Simulation summary

* IrP2 (space group P21/c): r2SCAN+rVV10 rigidity modulus 145 GPa, Young's modulus E 356 GPa
* Ti7Ni4SiB12 (space group Pmmm), (001) surface, no spin: r2SCAN meta-GGA surface energy σ 2.02 J/m²
* HfMn₄Nb (space group No. 186), (202̄1) face: DFT (PBEsol) surface energy σ 3.13 J/m²
* Ba₂NO₃Os (space group No. 63): r2SCAN meta-GGA bulk elastic modulus 129 GPa
* BFeW (space group No. 62): r2SCAN meta-GGA maximum atomic magnetic moment μ_max 1.99 μ_B, J_s 0.00 T, magnitude of the spin polarisation of the Fermi-level density of states 0.00 %, energy gain of the FM state over the most stable alternative spin configuration -64 meV per magnetic atom [expt.: ordered moment = 0.8 μB (for Fe, 8 K, neutron powder diffraction)]
* ZrTiO4 (space group C2/c): AFQMC on cohesion (with the RPA's size correction) auxiliary-field QMC cohesive energy E_coh 7.16 eV/atom, proportion of the cohesion energy arising from correlation effects 37 %
* Gd3InO6 (space group R-3): r2SCAN meta-GGA formation enthalpy -3.25 eV/atom
* Cs2Mn3S4 (space group Ibam): HSE06 hybrid DFT computed band gap 3.57 eV
* Br₆CaCl₆Cr₃Cs₃Rb (space group No. 148): r2SCAN+rVV10 crystallographic density D_x 3.97 g/cm3, signed distance to the hull of all other phases (positive above) 16 meV per atom, cohesive energy (E_coh) 3.53 eV/atom
* AsF₅ (arsenic pentafluoride) (space group No. 87), (101) face: r2SCAN+rVV10 (remark: perhaps lowered by a distortion) surface energy σ 0.16 J/m²
* FeMoO₃ (space group No. 163): r2SCAN+U crystallographic density D_x 6.00 g/cm3, signed distance to the hull of all other phases (positive above) 94 meV per atom
* CoNi₅Si₃ (space group No. 11): r2SCAN meta-GGA net magnetic moment μ 0.00 μB/atom
* AuSbO2 (space group C2/c): r2SCAN+rVV10 net magnetic moment μ 0.00 μB/atom
* MoO₂ (molybdenum dioxide) (space group No. 60), no spin: r2SCAN+rVV10 crystallographic density D_x 6.62 g/cm3, cohesive energy (E_coh) 6.01 eV/atom, total density of states (TDOS) at E_F 0.28 per eV per atom [expt.: MoO2 (P21/c): cohesive energy = 6 eV per atom (heat of atomization of crystalline solid); MoO2 (rutile-type): density = 6.47 g/cm³]
* Fe₃MnNb₂ (space group No. 194): r2SCAN meta-GGA volume 13.8 Å³ per atom
* Cs4NaPb(N3)S3 (space group P1): r2SCAN meta-GGA formation enthalpy -0.82 eV/atom